DFT results

Within r2SCAN+rVV10, V5GeB2 [I4/mcm] is found to have a cell volume per atom of 11 Å3/atom.
Within DFT (r2SCAN), Pr2AgAu [P21/m] is found to have a cell volume per atom of 27 Å3/atom.
Cu2TiTe3 [C2/m, No. 12] was studied in DFT (PBEsol), where its cell volume per atom equals 22 Å3/atom. In the lab, it shows a volume of 22.98 Å³/atom (diffraction).
Within HSE06+D3, Hf2N2S [Immm] is found to have a cell volume per atom of 16 Å3/atom.
Fe3Co [P4/mmm, No. 123] was studied in DFT (r2SCAN), where its cell volume per atom equals 11 Å3/atom.
CdTl [P4/nmm] was studied in r2SCAN+rVV10, where its cell volume per atom equals 25 Å3/atom.
Within r2SCAN+U, Li2Mn3P9O28 [P-1, No. 2] is found to have a cell volume per atom of 11 Å3/atom.
Within DFT (r2SCAN), L12 FePd3 is found to have a cell volume per atom of 14 Å3/atom.
Within hybrid DFT (HSE06), ordered ZnSe0.25S0.75 [P-43m, No. 215] is found to have a cell volume per atom of 21 Å3/atom.
Within DFT (r2SCAN), GaMoO2 [P2/c, No. 13] is found to have a cell volume per atom of 12 Å3/atom.
BaLu2O4 [Cmcm, No. 63] was studied in DFT (r2SCAN), where its cell volume per atom equals 15 Å3/atom.
Within DFT (r2SCAN), NaDyO2 [I4_1/amd, No. 141] is found to have a cell volume per atom of 13 Å3/atom.
scheelite-type SrMoO4 [I41/a] was studied in hybrid DFT (HSE06), where its cell volume per atom equals 15 Å3/atom. Experiment gives it a volume of 14.71 Å³/atom (diffraction).
Within hybrid DFT (HSE06), neodymium oxycarbonate [Cmcm, No. 63] is found to have a cell volume per atom of 14 Å3/atom.
Sr4GeAs4 [P-43n, No. 218] was studied in r2SCAN+rVV10, where its cell volume per atom equals 29 Å3/atom.
Zn3In2Te6 [R3] was studied in r2SCAN+U, where its cell volume per atom equals 32 Å3/atom.